Computed values

Calculations on Rb3Ta2AsS11 (Cc) with PBE yield an energy of formation of -0.86 eV per atom. In the lab, CuGaTe2 (I-42d) shows a Young's modulus of 60.4 GPa (chalcopyrite, ultrasound). With PBE0, we obtain for chalcopyrite CuGaTe2 (I-42d) an isotropic shear modulus of 27.4 GPa, an isotropic Young's modulus of 70.0 GPa, an isotropic Poisson's ratio of 0.279, an elastic constant C11 of 76.3 GPa, an elastic constant C12 of 40.0 GPa and an elastic constant C13 of 41.1 GPa. With vdW-DF3-opt2, we obtain for CaAlSiN3 (Cc) a lattice constant a of 9.872 Å, a lattice constant b of 5.661 Å, a lattice constant c of 5.046 Å and a cell angle β of 90.15 degrees. Experimentally, PbMoO4 (I41/a) has a C33 of 91.7 GPa (experiment of Coquin 1971), a C44 of 26.4 GPa (experiment of Gabrielyan 1975) and a C66 of 33.7 GPa (experiment of Coquin 1971). Calculations on scheelite-type lead molybdate with HSE06 yield an elastic constant C33 of 92.7 GPa, an elastic constant C44 of 24.6 GPa and an elastic constant C66 of 33.6 GPa. Calculations on chromium monoboride (CrB) (Cmcm) with rVV10 yield a spin moment of Cr of 0.00 μB. Experiment gives Pb5(PO4)3Cl (P63/m) a volume of 15.14 Å³/atom (diffraction). With PBEsol, we obtain for chloropyromorphite (lead chlorophosphate) a volume of 15.0 Å³ per atom. Calculations on spinel-type potassium tetracyanomercurate with r2SCAN+D4 yield a calculated band gap of 6.33 eV. In experiments on Ba3Zr2S7 (P42/mnm), the band gap is 1.28 eV (single crystal, 295 K, photoluminescence peak). With LC-ωPBE, we obtain for Ruddlesden-Popper Ba3Zr2S7 (P42/mnm) (structure relaxed with r2SCAN+rVV10) a calculated least direct gap of 6.25 eV. With B3LYP, we obtain for K2NiF4-type strontium orthotitanate a calculated least direct gap of 4.01 eV. When Tm (P63/mmc) is measured, the saturation moment per atom is 7.14 μB (low-temperature saturation magnetization). Calculations on hcp thulium with BEEF-vdW (remark: 4f moments left out) yield a net moment of 0.00 μB per atom. Calculations on rhombohedral perovskite cesium germanium chloride with PBEsol yield an energy of formation of -1.41 eV per atom. In the lab, K3SmGa3B12S12I (P6322) shows a = 12.921, c = 9.318 Å (293 K, diffraction). Calculations on K3SmGa3B12S12I (P6322) with vdW-DF2 yield a lattice constant a of 13.073 Å and a lattice constant c of 9.562 Å. As measured, CsGdCdSe3 (Cmcm) has a volume of 31.48 Å³/atom (153 K, diffraction). Calculations on CsGdCdSe3 (Cmcm) with rev-vdW-DF2 yield a volume of 31.5 Å³ per atom. With HSE06+D3, we obtain for Sr2Si5N8 (Pmn21) a volume of 11.8 Å³ per atom. In the lab, AuI (P42/ncm) shows a formation enthalpy of 0.2 kcal/mol (298 K). With RPA, we obtain for gold(I) iodide (AuI) (P42/ncm) (structure relaxed with r2SCAN+rVV10) an energy of formation of -0.04 eV per atom. In experiments on In0.5Al0.5P (alloy, F-43m), the smallest direct gap is 2.61 eV (film, 6e+17 carriers per cm³, p-type cladding layer in laser structure, photoreflectance). With HSE06, we obtain for ordered In0.5Al0.5P (I-42d) (structure from r2SCAN relaxation) a calculated least direct gap of 2.35 eV. With HSE06, we obtain for reedmergnerite (NaSi3BO8) an isotropic shear modulus of 49.9 GPa, an isotropic Young's modulus of 122 GPa, an isotropic Poisson's ratio of 0.222, an elastic constant C11 of 227 GPa, an elastic constant C12 of 12.3 GPa and an elastic constant C13 of 48.8 GPa. As measured, ZnSb (Pbca) has a volume of 24.41 Å³/atom (diffraction). Calculations on orthorhombic ZnSb (Pbca) with r2SCAN-L yield a volume of 24.0 Å³ per atom. Calculations on iridium diselenide (IrSe2) (Pnma) (structure from r2SCAN relaxation) with G0W0 from r2SCAN yield a calculated least direct gap of 0.88 eV. In the lab, Mo2BC (Cmcm) shows a Debye temperature of 529 K (orthorhombic, polycrystal, calorimetric, computed per mole of Mo atoms, not per all atoms). With r2SCAN+rVV10, we obtain for Mo2BC (Cmcm) a longitudinal speed of sound of 8.35 km/s, a transverse speed of sound of 4.79 km/s and a Debye temperature of 727 K. Calculations on fergusonite samarium niobate with revPBE yield a volume of 13.7 Å³ per atom. With MS2, we obtain for PbFeO(BO3) (Pnma) an elastic constant C33 of 151 GPa, an elastic constant C44 of 87.7 GPa and an elastic constant C66 of 58.0 GPa. Calculations on NaOsO3 (Pnma) with r2SCAN, at 300 K with vibrations yield a volume of 10.9 Å³ per atom. Experiment gives Cu2NiSn (Fm-3m) a volume of 13.26 Å³/atom (diffraction). With rVV10, we obtain for L21 Cu2NiSn a volume of 14.3 Å³ per atom.